First-principles data

formula; symmetry; case; observed; method; remark; result
Si4GeSn3; P2; -; -; r2SCAN meta-GGA; -; "lattice parameter along the a axis 5.863 Å; lattice constant b 5.919 Å; lattice parameter c 5.876 Å; mass per unit volume 4.406 g/cm^3; ⟨dNN⟩ 2.487 Å; cell angle beta (conventional cell) 90.35 degrees"
orthorhombic Ca2Si; Pnma; -3% uniaxial strain along [010]; -; WC; without LO-TO splitting; highest phonon wavenumber at q = 0 (without LO–TO splitting) 269 1/cm
Sn2HgSe3; P-3m1; -; -; optB86b-vdW; -; DOS within ~0.4 eV of EF 0.503 states/eV per atom
ScGe2NbO6; Amm2; biaxially strained by -1% in the (001) plane; -; DFT (PBE); -; atomic volume 13.9 Å^3/atom
SnGeBi2Te5; R3m; biaxially strained by -1.5% in the (0001) plane; -; rev-vdW-DF2; -; atomic volume 32.5 Å^3/atom
GeSi5; P3m1; -; -; PBE0; -; computed Eg (direct) 2.784 eV
cubic double perovskite Cs2NaBiF6; -; -; -; DFT (PBE); without LO-TO splitting; highest phonon wavenumber at q = 0 (without LO–TO splitting) 426 1/cm
O3-potassium chromium disulfide; -; using the KTiS2 cell parameters; unstrained KCrS2 (R-3m): ordered moment 3.04 μB (powder, for Cr, neutron diffraction); WC; -; maximum spin magnetic moment on a single atom 2.805 μ_B
RhCo3; Cmmm; -; -; DFT-LDA; doubtful: it includes the strain energy of another functional's geometry; formation energy 0.13 eV per atom
IrCo4Al7; Pmmm; -; -; vdW-DF; -; DOS within ~0.4 eV of EF 0.619 states/eV per atom
In3GaN4; P3m1; +1.5% biaxial strain in the (0001) plane; -; DFT (PBEsol); -; strain along the (0001) plane normal -1.050 %
germanium diselenide (GeSe2); -; 2D form; -; DFT (PBEsol); -; formation energy -0.15 eV per atom
Nb2O5; Pbam; -; Nb2O5 (C2/c): volume 11.91 Å³/atom (diffraction); DFT (PBE); -; atomic volume 17.8 Å^3/atom
In2GaN3; Pm; +2.4% [010] uniaxial strain; -; GFN1-xTB (tight binding); -; "strain energy per atom 2.563 meV per atom; tension-positive uniaxial stress 2.294 GPa"
zirconium trichloride (ZrCl3); P6_3/mcm; +0.75% [1-100] uniaxial strain; -; DFT-LDA; -; "strain energy per atom 0.147 meV per atom; tension-positive uniaxial stress 0.223 GPa"
LaBiAl2O6; R32; -; -; DFT (PBE); -; formation energy -2.65 eV per atom
Pd2GeAl; C222; -; -; LAK; -; "DOS within ~0.2 eV of EF 0.421 states/eV per atom; ⟨vF⟩ 6.303 10⁵ m/s"
Ni5AuZn6; Pmmm; +1% uniaxial strain along [100]; -; PET-OMat-S (machine-learned potential); -; atomic volume 12.7 Å^3/atom
ReSeTe; Pm; -; -; PBE+D3(BJ); -; DOS within ~0.4 eV of EF 0.445 states/eV per atom
CdCrAlO4; Imma; -; -; r2SCAN meta-GGA; -; maximum spin magnetic moment on a single atom 2.930 μ_B
B1 silver(I) chloride; -; biaxially strained by +2% in the (001) plane; unstrained AgCl (Fm-3m): highest zone-centre phonon 105 cm⁻¹ (290 K, far-infrared reflection); PBE+D3(BJ); without LO-TO splitting; highest phonon wavenumber at q = 0 (without LO–TO splitting) 144 1/cm
K2ZnCrF7; Imma; -; -; PBE+U; -; maximum spin magnetic moment on a single atom 2.920 μ_B
Ba3ZrHf2O9; P4/mmm; +3% [001] uniaxial strain; -; DFT-LDA; -; atomic volume 14.3 Å^3/atom
Ag2CuSn; P2_1/m; -; -; r2SCAN+D3(BJ); -; DOS within ~0.2 eV of EF 0.234 states/eV per atom
tetragonal BaTiO3; P4mm; -; a = 3.992, c = 4.036 Å (tetragonal perovskite, 298 K); DFT (PBE); doubtful; lattice parameter c 4.186 Å
CdZn3S4; P3m1; +2% biaxial strain in the (0001) plane; -; TPSS; -; direction-averaged hole mass mh (harmonic mean) 0.502 m_e
h-MgO; P63/mmc; -; MgO (Fm-3m): band gap 7.6 eV; DFT-LDA; -; computed Eg (direct) 3.287 eV
V3Pb; P6_3/mmc; biaxially strained by -1% in the (0001) plane; -; DFT (PBEsol); -; "DOS within ~0.2 eV of EF 1.371 states/eV per atom; strain energy per atom 2.412 meV per atom; average in-plane stress (σxx + σyy)/2 (tensile > 0) -2.415 GPa"
Ti3Co3GeSi2; P-62m; -; -; MACE-MPA-0 (machine-learned potential); -; "elastic stiffness c44 115.8 GPa; polycrystalline Poisson's ratio ν (Hill average) 0.316; speed of sound (longitudinal, polycrystalline) 6.738 km s⁻¹; transverse acoustic velocity vT in polycrystalline form 3.494 km s⁻¹; elastic Debye temperature θD 491.6 K"
beta-gallium(II) sulfide; -; -; band gap 2.4 eV (approximate); HSE06@PBE; -; computed bandgap 2.25 eV
SrMnSi2; I4/mmm; at 4 GPa; -; SCAN; -; net spin moment 0.62 μB per atom
Mo2SeTe3; P2_1/m; -; -; rev-vdW-DF2; -; DOS within ~0.4 eV of EF 0.364 states/eV per atom